Within HSEsol, BaY2ReN5 in I4/mcm is found to have a volume of 14 Å³ per atom. Sc3Zr2N4 in R-3m was studied in r2SCAN, where its bulk modulus equals 170 GPa. SrCa₆Pd₃O₁₂ in P1 was studied in Meep, on r2SCAN with the gap of HSE06, where its wire-grid polarizer extinction ratio at 193 nm equals 44.6 dB and its wire-grid transmission for the passed polarisation at 193 nm equals 27 %. Within r2SCAN, Na2Ba3Zr(PO4)4 in P-3 is found to have a bulk modulus of 72 GPa. Within r2SCAN, AlSi₂As in R3m is found to have a formation energy per atom of -0.3 eV/atom. Experimentally, RbCl (Fm-3m) has a volume of 35.63 Å³/atom (diffraction). RbCl in P63/mmc was studied in r2SCAN, where its volume equals 36 Å³ per atom. BaEuF₄ in P2₁/m was studied in r2SCAN, quasi-harmonic to first order, where its direction-averaged linear expansion coefficient α_L(300 K) computed with the r2SCAN functional equals 24.4 ppm/K, its r2SCAN-calculated mean Grüneisen constant at room temperature equals 1.92 and its α_V B_T (300 K, r²SCAN) equals 4.50 MPa/K. RhPTe in P2₁3 (temperature: 600, bands: hse06, carriers: electrons, doping: 21) was studied in strained cells' stresses (r2SCAN), where its longitudinal elastic constant c_l (input to AMSET) equals 267 GPa. ZrIBr in R3m (temperature: 900, bands: hse06, carriers: holes, doping: 19) was studied in AMSET without the carriers' screening of phonons (r2SCAN's bands fitted to HSE06's, with spin-orbit coupling), where its thermoelectric power from AMSET for 10¹⁹ holes/cm³ at 900 K equals 469 uV/K, its p-type PF_max (AMSET, 900 K) equals 52.9 μW/(cm K²), its AMSET best-axis power factor S²σ at optimal hole doping at 900 K equals 78.6 μW/(cm K²), its p-type power factor anisotropy at 900 K (AMSET, best-axis peak over worst-axis value at the same doping) equals 42.2 and its dimensionless figure of merit at 900 K, optimized over hole concentration, for an assumed phonon thermal conductivity equals 2.48. HfTaW₃Re in R3m was studied in PBEsol, where its modulus of rigidity equals 91 GPa and its Young modulus equals 246 GPa. Sc₄Se₃S in Cmmm (spin-orbit: if heavy) was studied in r2SCAN, where its α²F-weighted log-average phonon energy from r2SCAN, including any correction for SOC equals 16.0 meV, its clean-limit London penetration depth (r2SCAN, with any spin-orbit correction) equals 69 nm, its intrinsic coherence length ξ_0 (r²SCAN, SOC-corrected where applicable) equals 247 nm, its relative width of the superconducting gap distribution on the Fermi surface in r2SCAN, with any spin-orbit coupling correction equals 75 % and its λ_ep⟨(ħω)²⟩ in r²SCAN, including any correction for spin–orbit coupling equals 190 meV². As measured, SnS (cubic, P213) has an optical gap of 1.51 eV (film, Cu-doped, chemical bath deposited). As measured, SnS (herzenbergite, Pnma) has a density of 5.22 g/cm³. cubic π-SnS (spin-paired calculation) was studied in r2SCANh, where its calculated minimum direct band gap equals 2.05 eV and its density ρ equals 4.86 g/cc. Within PBEsol, Ti3GeN in Cmcm is found to have a resistivity of a square wire of width 8 nm at room temperature of 20.0 uOhm cm. Within r2SCAN, Mn₂CoAl₃ in P4/mmm is found to have a density ρ of 5.32 g/cc, a ΔE vs. competing phases of 14 meV atom⁻¹, an E_coh per atom of 4.04 eV/atom and an electronic DOS g(E_F) of 0.36 per eV per atom. Within r2SCAN+rVV10, Zn(IO₃)₂ in P2₁/c is found to have a pressure derivative of the average refractive index (dn/dP) of 87.30 10⁻³ per GPa, a max. stress optical coefficient (SOC) of 68.72 per TPa, a maximum M_2 (longitudinal acoustic mode) of 257.00 10⁻¹⁵ s³/kg and a highest value of the Brillouin figure n⁷p²/(ρv) of 1706.1 10⁻⁹ m² s/kg. Zr₈Re in C2/m was studied in r2SCAN, where its formation energy per atom equals -0.1 eV/atom. HfSi₂O₆ in C2/c was studied in HSE06, where its calculated bandgap energy equals 7.4 eV. Ba₂TaMoO₆ in P4/mmm was studied in r2SCAN, where its formation energy per atom equals -3.0 eV/atom. AgCu₂PSe₄ in I-42m was studied in r2SCAN, where its density ρ equals 5.55 g/cc, its ΔE vs. competing phases equals 0 meV atom⁻¹ and its E_coh per atom equals 3.21 eV/atom. Li2CuVSe2S2 in Cmm2 was studied in r2SCAN, where its formation energy per atom equals -1.0 eV/atom. The (111) surface of K2NaAlH2F4 in I4/mmm was studied in r2SCAN+rVV10, where its surface energy equals 0.6 J/m². HfGeTe₄ in Pmn2₁ (temperature: 300) was studied in r2SCAN+rVV10, where its four-phonon contribution to the total scattering rate of heat-carrying phonons at room temperature (BTE, r2SCAN) equals 4.9 % and its Λ_50 at room temperature (phonon BTE, r2SCAN) equals 38.1 nm. Within r2SCAN, Mn₆WO₁₂ in R-3 is found to have a modulus of rigidity of 86 GPa and a Young modulus of 222 GPa. Within HSE06, Lu₂Hf₂O₇ in C2/m is found to have a calculated minimum direct band gap of 5.97 eV.